Calculated properties

At the HSE06 level, ZnFeGaO4 (space group Imma) shows an electronic dielectric constant of 4.19, a n of 2.05, a birefringence magnitude of 0.061, a below-gap reflectance of 0.118 and an optical polarizability of 9.09 Å³ per formula unit.
According to r2SCAN and r2SCAN+rVV10, IrSbSe4 (space group C2/m) has an electronic dielectric constant of 13.4, a lattice contribution to the permittivity ε_latt of 4.35, a n of 3.65, a birefringence magnitude of 0.873, a below-gap reflectance of 0.325 and an optical polarizability of 27.5 Å³ per formula unit.
According to r2SCAN and HSE06, Y3BeCrS7 (space group P63) has an electronic dielectric constant of 6.57, a lattice contribution to the permittivity ε_latt of 8.35, a n of 2.56, a birefringence magnitude of 0.094, a below-gap reflectance of 0.193 and an optical polarizability of 37.2 Å³ per formula unit.
According to r2SCAN+U and PBEsol+U, TiWO4 (space group P2/m) has an electronic dielectric constant of 7.37, a lattice contribution to the permittivity ε_latt of 52.7, a n of 2.72, a birefringence magnitude of 0.110, a below-gap reflectance of 0.213 and an optical polarizability of 10.8 Å³ per formula unit.
According to HSE06, eveite (Mn2(AsO4)(OH)) has an electronic dielectric constant of 2.94, a n of 1.71, a birefringence magnitude of 0.039, a below-gap reflectance of 0.069 and an optical polarizability of 11.0 Å³ per formula unit. Measurements on it find a refractive index of 1.715 (eveite, at 589 nm, orthorhombic crystal) and a size of the birefringence of 0.032 (eveite, at 589 nm).
According to HSE06, SrMn(SeO4)2 (space group R-3) has an electronic dielectric constant of 3.03, a n of 1.74, a birefringence magnitude of 0.037, a below-gap reflectance of 0.073 and an optical polarizability of 15.3 Å³ per formula unit.
According to r²SCAN, BiTiSbO6 (space group P312) has an electronic dielectric constant of 5.40, a n of 2.32, a birefringence magnitude of 0.066, a below-gap reflectance of 0.159, an optical polarizability of 16.7 Å³ per formula unit and a highest polar LO phonon frequency of 706 cm⁻¹.
At the HSE06 level, Sr7Mn4O13 (space group P21/c) shows an electronic dielectric constant of 4.01, a n of 2.00, a birefringence magnitude of 0.115, a below-gap reflectance of 0.111 and an optical polarizability of 40.4 Å³ per formula unit.
At the r²SCAN level, AlTiNbO6 (space group P42nm) (remark: has imaginary modes) shows an electronic dielectric constant of 5.57, a n of 2.36, a birefringence magnitude of 0.168, a below-gap reflectance of 0.164, an optical polarizability of 13.4 Å³ per formula unit and a highest polar LO phonon frequency of 827 cm⁻¹.
According to HSE06, Y2Mo3O12 (space group P-421m) has an electronic dielectric constant of 3.09, a n of 1.76, a birefringence magnitude of 0.044, a below-gap reflectance of 0.076 and an optical polarizability of 28.1 Å³ per formula unit. In experiments on it, the refractive index is 2.043 (tetragonal, at 533 nm, along c).
According to r2SCAN+U and HSE06, V4O7F5 (space group P1) has an electronic dielectric constant of 4.03, a lattice contribution to the permittivity ε_latt of 13.8, a n of 2.01, a birefringence magnitude of 0.234, a below-gap reflectance of 0.112 and an optical polarizability of 23.7 Å³ per formula unit.
According to PBEsol+U, BaMn2P2 (space group I4/mmm) has an electronic dielectric constant of 11.4, a lattice contribution to the permittivity ε_latt of 13.5, a n of 3.38, a birefringence magnitude of 0.039, a below-gap reflectance of 0.295 and an optical polarizability of 20.2 Å³ per formula unit.
According to r²SCAN, GaO (space group Imm2) has an electronic dielectric constant of 4.10, a lattice contribution to the permittivity ε_latt of 3.51, a n of 2.03, a birefringence magnitude of 0.260, a below-gap reflectance of 0.115 and an optical polarizability of 3.71 Å³ per formula unit.
At the HSE06 level, ScZrMoO6 (space group P42nm) shows an electronic dielectric constant of 5.06, a n of 2.25, a birefringence magnitude of 0.060, a below-gap reflectance of 0.148 and an optical polarizability of 14.9 Å³ per formula unit.
According to HSE06, Ba2As6O11 (space group P1) has an electronic dielectric constant of 3.52, a n of 1.88, a birefringence magnitude of 0.147, a below-gap reflectance of 0.093 and an optical polarizability of 35.0 Å³ per formula unit.
At the HSE06 level, Y2WO6 (space group P212121) shows an electronic dielectric constant of 4.06, a n of 2.01, a birefringence magnitude of 0.029, a below-gap reflectance of 0.113 and an optical polarizability of 14.1 Å³ per formula unit.
According to r2SCAN and HSE06, Li2Cu5Si4O14 (space group P-1) has an electronic dielectric constant of 3.20, a lattice contribution to the permittivity ε_latt of 4.05, a n of 1.79, a birefringence magnitude of 0.151, a below-gap reflectance of 0.080 and an optical polarizability of 27.3 Å³ per formula unit.
At the r2SCAN and r2SCAN+rVV10 level, AsOF (space group Cc) shows an electronic dielectric constant of 2.97, a lattice contribution to the permittivity ε_latt of 2.33, a n of 1.72, a birefringence magnitude of 0.183, a below-gap reflectance of 0.070 and an optical polarizability of 4.49 Å³ per formula unit.
According to HSE06, α-BiB3O6 (space group C2) has an electronic dielectric constant of 3.20, a n of 1.79, a birefringence magnitude of 0.161, a below-gap reflectance of 0.080 and an optical polarizability of 11.5 Å³ per formula unit. Experiment gives it an electronic permittivity of 2.9 (monoclinic, single crystal, along b, 300 K, polarized IR reflectivity) and a refractive index of 1.917 (single crystal, at 1064 nm, greatest principal value, 298 K).
At the r²SCAN level, Ba2InO3Cl (space group P4/nmm) shows an electronic dielectric constant of 3.82, a lattice contribution to the permittivity ε_latt of 15.3, a n of 1.95, a birefringence magnitude of 0.022, a below-gap reflectance of 0.104 and an optical polarizability of 15.7 Å³ per formula unit.
At the HSE06 level, HfV2O6 (space group C2/m) shows an electronic dielectric constant of 4.09, a n of 2.02, a birefringence magnitude of 0.134, a below-gap reflectance of 0.114 and an optical polarizability of 14.8 Å³ per formula unit.
According to r²SCAN, Ag2AuPS4 (space group Fmm2) (remark: has imaginary modes) has an electronic dielectric constant of 6.89, a n of 2.62, a birefringence magnitude of 0.253, a below-gap reflectance of 0.201, an optical polarizability of 28.2 Å³ per formula unit and a highest polar LO phonon frequency of 595 cm⁻¹.
At the HSE06 level, CaCu3O4 (space group Pm-3n) shows an electronic dielectric constant of 5.51, a n of 2.35, a birefringence magnitude of 0.000, a below-gap reflectance of 0.162 and an optical polarizability of 12.2 Å³ per formula unit.
According to r²SCAN, beta-HgB4O7 has an electronic dielectric constant of 3.98, a lattice contribution to the permittivity ε_latt of 9.15, a n of 1.99, a birefringence magnitude of 0.023, a below-gap reflectance of 0.110 and an optical polarizability of 11.7 Å³ per formula unit.
According to r2SCAN and r2SCAN+rVV10, Sr(OH)Cl·4H2O (space group P-1) has an electronic dielectric constant of 2.42, a lattice contribution to the permittivity ε_latt of 5.69, a n of 1.56, a birefringence magnitude of 0.033, a below-gap reflectance of 0.047 and an optical polarizability of 11.9 Å³ per formula unit.
At the HSE06 level, Hf7ZrO16 (space group P1) shows an electronic dielectric constant of 4.45, a n of 2.11, a birefringence magnitude of 0.047, a below-gap reflectance of 0.127 and an optical polarizability of 34.2 Å³ per formula unit.
According to HSE06, TiGeO4 (space group P21/c) has an electronic dielectric constant of 5.00, a n of 2.24, a birefringence magnitude of 0.149, a below-gap reflectance of 0.146 and an optical polarizability of 8.08 Å³ per formula unit.
According to HSE06, Mn6OF11 (space group Cm) has an electronic dielectric constant of 2.71, a n of 1.65, a birefringence magnitude of 0.210, a below-gap reflectance of 0.060 and an optical polarizability of 19.9 Å³ per formula unit.
At the r2SCAN and HSE06 level, In2CrTeO8 (space group Cmmm) shows an electronic dielectric constant of 4.75, a lattice contribution to the permittivity ε_latt of 11.1, a n of 2.18, a birefringence magnitude of 0.410, a below-gap reflectance of 0.138 and an optical polarizability of 18.7 Å³ per formula unit.
According to r²SCAN, AuRhSe2 (space group R-3m) has an electronic dielectric constant of 13.8, a lattice contribution to the permittivity ε_latt of 0.82, a n of 3.71, a birefringence magnitude of 0.290, a below-gap reflectance of 0.331 and an optical polarizability of 17.0 Å³ per formula unit.
According to r2SCAN+U, double perovskite Sr2CoNbO6 (space group Fm-3m) has an electronic dielectric constant of 5.67, a lattice contribution to the permittivity ε_latt of 16.0, a n of 2.38, a birefringence magnitude of 0.000, a below-gap reflectance of 0.167 and an optical polarizability of 17.1 Å³ per formula unit.
At the r²SCAN level, huttonite (ThSiO4) shows an electronic dielectric constant of 3.79, a lattice contribution to the permittivity ε_latt of 13.7, a n of 1.95, a birefringence magnitude of 0.017, a below-gap reflectance of 0.103 and an optical polarizability of 8.58 Å³ per formula unit. Experiment gives it a refractive index of 1.9 (huttonite (monazite type), single crystal, at 589 nm, mean index, natural mineral).